{"formula": "orthorhombic TiAgNaRb₂Se₄", "sg": "C222", "case": "at 2 GPa", "xc": "r2SCAN+D3(BJ)-ATM", "volume [Å³ per atom]": 28.3}
{"formula": "orthorhombic Nb₃SnC₂Ge₂", "sg": "Pmm2", "xc": "DFT-PBEsol", "lowest Γ-point phonon frequency excluding acoustic modes (imaginary reported as negative) [cm⁻¹]": -54.48}
{"formula": "cubic CaBa₂SeO₆", "sg": "Fm3̄m", "xc": "HSEsol+SOC", "calculated E_g^dir [eV]": 4.383}
{"formula": "tetragonal ZnCu₂Ir", "sg": "I4/mmm", "case": "fixed IrRh₂Zn cell", "xc": "DFT-PBEsol", "density of electronic states g(E) within roughly 0.2 eV on either side of the Fermi level [states/eV per atom]": 0.643, "average Fermi velocity [10⁵ m/s]": 3.787, "directionally averaged bare plasma frequency [eV]": 4.577, "intraband plasma frequency ω_p (E ∥ ab) [eV]": 4.643, "ħω_p,c [eV]": 4.442, "orientationally averaged ρλ figure of merit [10⁻¹⁶ Ω m²]": 11.06}
{"formula": "ZrTi2Ni3Si3", "sg": "P3m1", "case": "+3% biaxial strain in the (0001) plane, other dimensions held", "xc": "DFT-r2SCAN", "calculated band-gap energy [eV]": 0.70}
{"formula": "rhombohedral Mg₄HgSSe₄", "sg": "R3m", "xc": "DFT-r2SCAN", "harmonic mean of the directional hole effective masses [m_0]": 0.376}
{"formula": "orthorhombic W₂MoN₆", "sg": "C222", "case": "at 1 GPa", "xc": "DFT-r2SCAN", "unit-cell parameter a [angstrom]": 5.788, "b lattice parameter [angstrom]": 10.00, "cell parameter along the c axis [angstrom]": 6.370, "crystallographic density D_x [g/cc]": 4.933, "nearest-neighbor distance averaged over all atoms [angstrom]": 1.835, "minimum distance from Mo to its nearest neighbors [angstrom]": 1.832}
{"formula": "rhombohedral ZnMn₂Y", "sg": "R3m", "xc": "vdW-DF2", "net spin moment [μ_B/atom]": 0.00}
{"formula": "rhombohedral Zn₂HgCdS₄", "sg": "R3m", "xc": "DFT-HSE06", "volume [Å³ per atom]": 22.8}
{"formula": "tetragonal PtAl₂BaSi", "sg": "I4mm", "xc": "PET-OMAD-S (machine-learned potential)", "ΔH_f [eV per atom]": -0.71}
{"formula": "trigonal BiCdRbF₆", "sg": "P312", "xc": "PET-MAD-S 1.6 (machine-learned potential)", "remark": "without LO-TO splitting", "highest phonon wavenumber at q = 0 (without LO–TO splitting) [cm⁻¹]": 419}
{"formula": "tetragonal MgS", "sg": "P4₂/mnm", "xc": "r2SCAN+D3(BJ)", "low-frequency dielectric constant": 6.0, "experimental value": "MgS (rock salt, Fm-3m): static permittivity 11"}
{"formula": "L12 Pd₃Fe", "sg": "Pm3̄m", "xc": "vdW-DF-cx", "remark": "doubtful", "average Fermi velocity [10⁵ m/s]": 2.755}
{"formula": "rhombohedral Ge₃Si₇", "sg": "R3m", "case": "+1.5% equibiaxial strain in (0001), other strain components zero", "xc": "DFT-r2SCAN", "calculated E_g^dir [eV]": 1.175}
{"formula": "monoclinic Ge₇C", "sg": "Cm", "case": "fixed Si₇C cell", "xc": "SevenNet-0 (machine-learned potential)", "lowest Γ-point phonon frequency excluding acoustic modes (imaginary reported as negative) [cm⁻¹]": 21.11}
{"formula": "tetragonal CuAgZr₄", "sg": "P4/mmm", "xc": "OFR2", "volume [Å³ per atom]": 19.9}
{"formula": "tetragonal perovskite NbKO₃", "case": "uniaxial [001] strain of +2%", "xc": "SevenNet-l3i5 (machine-learned potential)", "volume [Å³ per atom]": 13.8, "experimental value": "unstrained NbKO3 (P4mm): volume 12.98 Å³/atom (diffraction)"}
{"formula": "AlGaSi2O6", "sg": "P31m", "xc": "r2SCAN+D3(BJ)-ATM", "harmonic mean of the directional hole effective masses [m_0]": 0.733, "maximum phonon frequency at Γ (simulation cell) [cm⁻¹]": 845.4, "E_mix (ref. GaSiO₃ and AlSiO₃, both P3̄1m) [meV/atom]": -20.79}
{"formula": "tetragonal CoNb₂", "sg": "I4/mcm", "case": "biaxially strained by +3% in the (110) plane", "xc": "PET-OMAD-S (machine-learned potential)", "volume [Å³ per atom]": 15.3}
{"formula": "orthorhombic AuLaSe₂", "sg": "Pnnm", "xc": "SevenNet-l3i5 (machine-learned potential)", "remark": "without LO-TO splitting", "highest phonon wavenumber at q = 0 (without LO–TO splitting) [cm⁻¹]": 227}
{"formula": "L21 InPd₂Sc", "case": "fixed TiPd₂In cell", "xc": "DFT-r2SCAN", "remark": "without LO-TO splitting", "highest phonon wavenumber at q = 0 (without LO–TO splitting) [cm⁻¹]": 237}
{"formula": "triclinic AlGaMgSeS₂Te", "sg": "P1", "case": "biaxially strained by -1.6% in the (001) plane", "xc": "DFT-PBEsol", "low-frequency dielectric constant": 9.3}
{"formula": "monoclinic Au₄H₄SeS₃", "sg": "Cm", "xc": "rVV10", "average distance between each S atom and its closest neighbour [angstrom]": 1.368, "average distance between each Se atom and its closest neighbour [angstrom]": 1.505}
{"formula": "orthorhombic In₃NiLa₄", "sg": "Pmm2", "xc": "WC", "remark": "doubtful: it includes the strain energy of another functional's geometry", "ΔH_f [eV per atom]": -0.33}
{"formula": "monoclinic CrAs₂", "sg": "C2/m", "case": "uniaxial [001] strain of +1.5%", "xc": "PBEsol+DMFT", "calculated band-gap energy [eV]": 0.00}
{"formula": "SrGeSSe", "sg": "P4/mmm", "xc": "MS2", "ΔH_f [eV per atom]": -1.07}
{"formula": "orthorhombic ZnHg₂BeTe₄", "sg": "Pmm2", "xc": "DFT-PBEsol", "lowest Γ-point phonon frequency excluding acoustic modes (imaginary reported as negative) [cm⁻¹]": 26.28}
{"formula": "tetragonal Pb₂In₂KCs", "sg": "P4mm", "case": "sheared by +1.12% between the [100] and [001] axes", "xc": "DFT-HSE06", "strain energy [meV/atom]": 0.047, "shear stress [GPa]": 0.046}
{"formula": "tetragonal GaZnZr₄", "sg": "I422", "xc": "PET-OMAD-S (machine-learned potential)", "volume [Å³ per atom]": 19.5}
{"formula": "AlB2-type ZrB₂", "sg": "P6/mmm", "case": "sheared by +6.75% between the [112̄0] and [11̄00] axes", "xc": "TPSS", "density of electronic states g(E) within roughly 0.2 eV on either side of the Fermi level [states/eV per atom]": 0.099, "strain energy [meV/atom]": 38.31, "shear stress [GPa]": 17.62}
{"formula": "rhombohedral Ga₅As₄Sb", "sg": "R3m", "xc": "GFN1-xTB (tight binding)", "volume [Å³ per atom]": 25.1}
{"formula": "Na2H2ClF3", "sg": "Pm", "xc": "DFT-r2SCAN", "crystallographic density D_x [g/cc]": 2.073, "nearest-neighbor distance averaged over all atoms [angstrom]": 1.461, "unit-cell parameter a [angstrom]": 4.825, "b lattice parameter [angstrom]": 3.614, "cell parameter along the c axis [angstrom]": 6.457, "β angle of the conventional unit cell [°]": 92.45}